With r²SCAN+U, we obtain for Cu5ZnGe5O14(CO4) [P1] a calculated least direct gap of 2.36 eV.
With DFT-HSE06, we obtain for NaNdS2 [R-3m] (remark: 4f levels left out) a calculated least direct gap of 3.72 eV.
Calculations on La3YO6 [Ia-3] with DFT-HSE06 yield a calculated least direct gap of 4.80 eV, a density of 5.75 g/cm³ and an energy above competing phases of 21 meV/atom.
With DFT-HSE06, we obtain for Ag2CdSnSe2S2 [Pc] a calculated least direct gap of 1.32 eV and a calculated band gap with spin-orbit coupling of 1.29 eV.
Calculations on Ni2FeTaO6 [R3] with DFT-HSE06 yield a calculated least direct gap of 3.77 eV, a density of 7.14 g/cm³ and an energy above competing phases of 33 meV/atom.
With DFT-HSE06, we obtain for Rb2Ce2Ti3O10 [Cmce] a calculated least direct gap of 2.00 eV, a calculated band gap with spin-orbit coupling of 1.95 eV, a density of 5.42 g/cm³ and an energy above competing phases of 3 meV/atom.
With HSE06+D3, we obtain for MgCd2ZnTe4 [I-4] a calculated least direct gap of 2.27 eV, a calculated band gap with spin-orbit coupling of 1.98 eV, a density of 5.43 g/cm³ and an energy above competing phases of 22 meV/atom.
With r²SCAN+rVV10, we obtain for GaAlGe5O13 [P-1] a calculated least direct gap of 3.05 eV.
Calculations on YScN2 [R-3m] with DFT-HSE06 yield a calculated least direct gap of 1.70 eV and a calculated band gap with spin-orbit coupling of 0.93 eV.
Calculations on K2Sr2Mg5Ti2Sb6TeO30 [P3] with DFT-HSE06 yield a calculated least direct gap of 4.72 eV.
Calculations on Mg5Si3As6Te2 [I-43m] with DFT-HSE06 yield a calculated least direct gap of 1.79 eV, a calculated band gap with spin-orbit coupling of 1.64 eV, a density of 3.70 g/cm³ and an energy above competing phases of 69 meV/atom.
Calculations on Rh2(TeO3)3 [P6_3/m] with DFT-HSE06 yield a calculated least direct gap of 3.34 eV.
Calculations on BaSi2O5 [Pnma] with DFT-HSE06 yield a calculated least direct gap of 6.83 eV.
With r²SCAN+U+rVV10, we obtain for CuGeSiO5 [P2_1/c] a calculated least direct gap of 2.61 eV.
With DFT-r2SCAN, we obtain for orthorhombic perovskite LuCoO3 a calculated least direct gap of 1.16 eV.
Calculations on Ag4Zn4Sn3O12 [R3m] with DFT-HSE06 yield a calculated least direct gap of 1.00 eV, a calculated band gap with spin-orbit coupling of 0.93 eV, a density of 6.29 g/cm³ and an energy above competing phases of 80 meV/atom.
With DFT-HSE06, we obtain for MoO3 [Cc] a calculated least direct gap of 4.02 eV. Experiment gives MoO3 (orthorhombic alpha-MoO3, Pnma) a smallest direct gap of 3.2 eV (nanostructure, diffuse reflectance spectroscopy).
With DFT-HSE06, we obtain for Li4MgSiTe4I2 [C222] a calculated least direct gap of 2.25 eV and a calculated band gap with spin-orbit coupling of 2.16 eV.
With DFT-HSE06, we obtain for Ba3Ga4O6(AsO4)2 [P321] a calculated least direct gap of 4.32 eV.
Calculations on Cs2CuNbTe4 [Fddd] with DFT-HSE06 yield a calculated least direct gap of 1.76 eV and a calculated band gap with spin-orbit coupling of 1.34 eV.
With DFT-HSE06, we obtain for LiNiAlBr6 [P-1] a calculated least direct gap of 3.73 eV and a calculated band gap with spin-orbit coupling of 3.12 eV.
Calculations on KTlTe2 [I4/mcm] with DFT-HSE06 yield a calculated least direct gap of 0.96 eV and a calculated band gap with spin-orbit coupling of 0.41 eV.
Calculations on K24Hg4BiAsTe10 [R3m] with DFT-HSE06 yield a calculated least direct gap of 1.47 eV.
Calculations on Cs2ZrTi3O9 [P6_3/m] with r²SCANh yield a calculated least direct gap of 5.39 eV, a density of 4.02 g/cm³ and an energy above competing phases of 4 meV/atom.